First-principles data

PBEsol gives Ga5AlP6 (P3m1) a lattice parameter a of 3.835 Å and a lattice parameter c of 18.97 Å.
r²SCAN predicts that NaTh3 (Pm-3m) has a lattice parameter a of 5.034 Å, a theoretical density of 9.363 g/cm3, an average nearest-neighbor distance ⟨dNN⟩ of 3.559 Å and a smallest interatomic separation of 3.559 Å.
PBEsol gives a N_O center (site 2 of 3) in ordered Hf0.25Ti0.75O2 (Cmmm) (12.5% N substitution) a lattice parameter a of 6.553 Å, a b lattice parameter of 6.720 Å, a lattice parameter c of 6.077 Å, an average bond length at the dopant site (3 nearest neighbors) of 2.042 Å and an atomic volume change ΔΩ/Ω0 of 2.051 %.
r²SCAN predicts that a Te_As center in BaZnAsF (P4/nmm) (12.5% Te substitution) has a lattice parameter a of 4.323 Å, a lattice parameter c of 9.369 Å, an average bond length at the dopant site (4 nearest neighbors) of 2.833 Å and an atomic volume change ΔΩ/Ω0 of 2.121 %.
PBEsol gives SnPbSi4Ge6 (Cm) a lattice parameter a of 7.052 Å, a b lattice parameter of 12.16 Å, a lattice parameter c of 7.053 Å, a theoretical density of 5.101 g/cm3, an average nearest-neighbor distance ⟨dNN⟩ of 2.435 Å and an angle β between the conventional lattice vectors a and c of 109.9 °.
Measurements on MnAu2Al (Fm-3m) find a = 6.36 Å (L21, 298 K). PBE predicts that MnAu2Al (Fm-3m) has a lattice parameter a of 6.386 Å.
PBEsol gives Cr2TiS4 (C2/m) a lattice parameter a of 12.56 Å, a b lattice parameter of 3.374 Å, a lattice parameter c of 5.982 Å, a theoretical density of 4.161 g/cm3, an average nearest-neighbor distance ⟨dNN⟩ of 2.358 Å and an angle β between the conventional lattice vectors a and c of 118.1 °.
PBE gives a Sn_Ge center (site 4 of 8) in Ge4Si3 (Cm) (on 1 of 24 sublattice sites) a lattice parameter a of 6.926 Å, a b lattice parameter of 3.999 Å, a lattice parameter c of 22.95 Å, an average bond length at the dopant site (4 nearest neighbors) of 2.587 Å and an atomic volume change ΔΩ/Ω0 of 1.127 %.
Measurements on PbO (Pbcm) find a = 5.489, b = 5.891, c = 4.775 Å (diffraction, on the paper's own axes) and a density of 9.56 g/cm³ (massicot, specific gravity of mineral). rVV10 predicts that beta-PbO (Pbcm) has a lattice parameter a of 5.918 Å, a b lattice parameter of 5.564 Å, a lattice parameter c of 4.852 Å, a theoretical density of 9.278 g/cm3, an average nearest-neighbor distance ⟨dNN⟩ of 2.284 Å and an O–neighbour distance averaged over the 4 closest atoms of 2.409 Å.
PBE predicts that a freestanding sheet of Y2Te2S has a lattice parameter a of 4.193 Å and a separation of the outermost nuclei along the surface normal of 6.807 Å.
PBE gives W substituting for Mo in beta-MoGe2 (I4/mmm) (1 in 9) a lattice parameter a of 3.335 Å, a lattice parameter c of 8.285 Å, an average bond length at the dopant site (10 nearest neighbors) of 2.733 Å and an atomic volume change ΔΩ/Ω0 of 0.057 %.
PBEsol gives MnRuP2 (P21/m) a lattice parameter a of 5.430 Å, a b lattice parameter of 2.947 Å, a lattice parameter c of 6.017 Å, a theoretical density of 7.519 g/cm3, an average nearest-neighbor distance ⟨dNN⟩ of 2.277 Å and an angle β between the conventional lattice vectors a and c of 90.73 °.